DFT results

Crystal	Symmetry	System	Theory	Remark	Result	experiment
Pb₂CdH₆ (lead cadmium hydride)	I4/mmm, tetragonal	-	SCAN+rVV10	-	ΔEf 0.45 eV/atom	-
carbon ditelluride	P4₂/mnm, tetragonal	at 0.5 GPa	rVV10	doubtful: it relaxed to a cell whose proportions differ from the given one's by over 8%	electron band mass 0.49 mₑ	-
HfZr3S8	C2/m	-	LAK	-	computed Eg 1.37 eV	-
In₅BN₅As	Cm, monoclinic	-	r²SCAN	-	density 6.119 g cm⁻³; average nearest-neighbor distance ⟨dNN⟩ 1.991 Å; a 18.39 Å; lattice parameter b 3.597 Å; c-axis lattice parameter 6.128 Å; interaxial angle β in the conventional cell 102.3 deg	-
LaFeSi (lanthanum iron silicide)	P4/nmm, tetragonal	-	optB88-vdW	-	electronic density of states near the Fermi level (within about 0.2 eV) 0.947 states/eV per atom	-
Pb₂HgO₂Cl₂	C2/m, monoclinic	-	LDA	-	absorption edge at α = 10 μm⁻¹ 3.064 eV; 589 nm reflectivity 21.06 %; n(589 nm) 2.696; extinction coefficient k at 589 nm 0.002; n(193 nm) 2.319; extinction coefficient k at 193 nm 1.642	-
strontium aluminum tantalate	P4/mmm, tetragonal	started as P4/mmm (form 1)	HSE06+BSE	-	589 nm refractive index with excitonic contributions included 2.102	-
Ag2AlGaSTe3	P1	-	r²SCAN	-	electron band mass 0.14 mₑ	-
Ga2Al2N3P	Cm	+1% uniaxial strain along [001]	PET-OMat-S (machine-learned potential)	-	V/N 13.4 Å^3/atom	-
C₁₂H₁₀Cl₂ZnN₂O₄	P1̄, triclinic	on the lattice of C12H10Cl2HgN2O4	r²SCAN+D3(BJ)	doubtful	electron band mass 5.44 mₑ	-
Rb₂MnBr₄ (rubidium manganese bromide)	Fmmm, orthorhombic	-1% uniaxial strain along [001]	BLYP	-	magnetic moment 0.00 μB/atom	-
Rh8Ge	I4/mmm	+1.5% biaxial strain in the (110) plane	HSE	-	electronic density of states near the Fermi level (within about 0.2 eV) 1.017 states/eV per atom	-
Sr₃MoO₆ (strontium molybdenum oxide)	C2/m, monoclinic	-	GW (G0W0@r²SCAN)	-	computed lowest direct bandgap 4.124 eV; median optical excitation energy 9.275 eV	-
Cs₂AlGaC₄O₁₂	P1̄, triclinic	-	rMGGAC	-	computed lowest direct bandgap 5.274 eV	-
hcp lutetium	-	+0.75% uniaxial strain along [11-20]	GGA-PBEsol	-	V/N 27.6 Å^3/atom	unstrained Lu (P63/mmc): volume 29.69 Å³/atom (diffraction)
GaBr₂I	C2/m, monoclinic	-	DD-PBE0	-	computed lowest direct bandgap 4.720 eV	-
Ta-Pt-Pb compound TaPt₆Pb	Amm2, orthorhombic	+1% biaxial strain in the (100) plane, other dimensions held	HSE	-	electronic density of states near the Fermi level (within about 0.4 eV) 0.372 states/eV per atom	-
η-AuSn4	Ccce	+2% uniaxial strain along [010]	r²SCAN	-	electronic density of states near the Fermi level (within about 0.2 eV) 0.412 states/eV per atom; longitudinal stress in uniaxial tension (+) or compression (−) 1.132 GPa	-
Pt-Co-Pd compound PtCo₂Pd	P3m1, trigonal	-	LDA	-	computed Eg 0.00 eV	-
Ga₇AlS₈ (gallium aluminum sulfide)	P3m1, trigonal	-	rVV10	-	electron band mass 0.19 mₑ	-
TiSSe	-	2D form, +1% uniaxial strain in its plane, at right angles to a shortest lattice vector	WC	-	computed Eg 0.00 eV	-
Y4PtNi3	I4/mmm	-	GGA-PBEsol	without LO-TO splitting	top zone-centre optical mode 202 1/cm	-
Ti-Co compound Ti₅Co₇	P3̄m1, trigonal	-	SevenNet-l3i5 (machine-learned potential)	-	G_VRH 49.56 GPa; Hill-averaged Young's modulus 137.0 GPa; C11 279.4 GPa; C12 145.4 GPa; C13 146.0 GPa; C33 309.8 GPa	-
ScGa₂AlN₄ (scandium gallium aluminum nitride)	Pmm2, orthorhombic	-	r²SCAN	-	absorption edge at α = 10 μm⁻¹ 3.981 eV; 589 nm reflectivity 17.68 %; n(589 nm) 2.451; extinction coefficient k at 589 nm 0.000; n(193 nm) 2.400; extinction coefficient k at 193 nm 1.886	-